{"formula": "TaNb3C3", "sg": "No. 160", "xc": "MACE-MPA-0 (machine-learned potential)", "formation energy [eV/atom]": -0.55}
{"formula": "A15 Ti3Ir", "xc": "GGA-PBE", "formation energy [eV/atom]": -0.56}
{"formula": "PbGa2H2", "sg": "P-3m1", "xc": "WC", "remark": "doubtful: it includes the strain energy of another functional's geometry", "formation energy [eV/atom]": 0.21}
{"formula": "CaZrCSe", "sg": "No. 156", "xc": "r2SCAN+SOC", "formation energy [eV/atom]": -0.66}
{"formula": "PtPdSi2", "sg": "No. 11", "xc": "GGA-PBEsol", "formation energy [eV/atom]": -0.70}
{"formula": "EuCuIn4", "sg": "Cmcm", "xc": "PBE+U", "formation energy [eV/atom]": -0.28}
{"formula": "MgCd3Te4", "sg": "Cc", "xc": "DFT-LDA", "remark": "doubtful: it includes the strain energy of another functional's geometry", "formation energy [eV/atom]": -0.47}
{"formula": "Cs2SnCdCl6", "sg": "No. 123", "xc": "PBEsol+D3(BJ)", "remark": "doubtful: it includes the strain energy of another functional's geometry", "formation energy [eV/atom]": -1.61}
{"formula": "ordered IrGe0.5Si0.5", "sg": "No. 31", "xc": "SevenNet-l3i5 (machine-learned potential)", "formation energy [eV/atom]": -0.51}
{"formula": "Sn2SSeTe2", "sg": "No. 156", "xc": "TPSS", "remark": "doubtful: it includes the strain energy of another functional's geometry", "formation energy [eV/atom]": -0.15}
{"formula": "Hf2WC3", "sg": "No. 139", "xc": "WC", "formation energy [eV/atom]": -0.67}
{"formula": "ordered InP0.5As0.5", "sg": "No. 8", "xc": "PET-MAD-S 1.6 (machine-learned potential)", "formation energy [eV/atom]": -0.38}
{"formula": "Ag2PbAsI", "sg": "No. 156", "xc": "PBE+D3", "formation energy [eV/atom]": -0.16}
{"formula": "3R-TaS2", "measured": "TaS2 (phase not stated): formation enthalpy = -84.6 kcal/mol (298 K)", "xc": "PET-OMAD-S (machine-learned potential)", "remark": "doubtful: it includes the strain energy of another functional's geometry", "formation energy [eV/atom]": -1.12}
{"formula": "Ru7Rh3", "sg": "No. 156", "xc": "PET-OMat-S (machine-learned potential)", "formation energy [eV/atom]": -0.01}
{"formula": "MnFe7N2", "sg": "No. 123", "xc": "r²SCAN", "remark": "doubtful: it includes the strain energy of another functional's geometry", "formation energy [eV/atom]": -0.08}
{"formula": "GaAs", "measured": "formation enthalpy = -71 kJ/mol (298 K, thermochemical tables)", "xc": "GGA-PBE", "formation energy [eV/atom]": -0.35}
{"formula": "AgCu5Sn6", "sg": "No. 164", "xc": "AM05", "formation energy [eV/atom]": -0.05}
{"formula": "InAlPAs", "sg": "No. 31", "xc": "PET-OMat-S (machine-learned potential)", "formation energy [eV/atom]": -0.37}
{"formula": "Ru3Ni5Ge2Si2", "sg": "No. 156", "xc": "PET-OMat-S (machine-learned potential)", "formation energy [eV/atom]": -0.29}
{"formula": "Ga4AsSb3", "sg": "Amm2", "xc": "GGA-PBEsol", "formation energy [eV/atom]": -0.14}
{"formula": "Rh21Pd6Ni", "sg": "No. 99", "xc": "GGA-PBE", "formation energy [eV/atom]": 0.08}
{"formula": "Zr5CN4", "sg": "No. 87", "xc": "PET-OMat-S (machine-learned potential)", "formation energy [eV/atom]": -1.67}
{"formula": "LaNi3B4O12", "sg": "No. 155", "xc": "DFT-LDA", "remark": "doubtful: it includes the strain energy of another functional's geometry", "formation energy [eV/atom]": -2.10}
{"formula": "InGa2AlSe6", "sg": "No. 8", "xc": "DFT-LDA", "remark": "doubtful: it includes the strain energy of another functional's geometry", "formation energy [eV/atom]": -0.51}
{"formula": "InGa2As2Sb", "sg": "P3m1", "xc": "WC", "remark": "doubtful: it includes the strain energy of another functional's geometry", "formation energy [eV/atom]": -0.14}
{"formula": "HfTiN2", "sg": "Pmmn", "xc": "r²SCAN", "formation energy [eV/atom]": -1.82}
{"formula": "BaPO3", "sg": "No. 14", "xc": "GGA-PBE", "remark": "doubtful: it includes the strain energy of another functional's geometry", "formation energy [eV/atom]": -2.67}
{"formula": "Ta2WAl9", "sg": "No. 69", "xc": "MACE-MPA-0 (machine-learned potential)", "formation energy [eV/atom]": -0.28}
{"formula": "21R-SiC", "sg": "No. 160", "measured": "SiC (3C, F-43m): formation enthalpy = -66.9 kJ/mol (300 K)", "xc": "GGA-PBE", "formation energy [eV/atom]": -0.24}
{"formula": "PbCd5Se6", "sg": "No. 156", "xc": "GGA-PBE", "formation energy [eV/atom]": -0.57}
{"formula": "ZrVC2", "sg": "No. 123", "xc": "r²SCAN", "formation energy [eV/atom]": -0.60}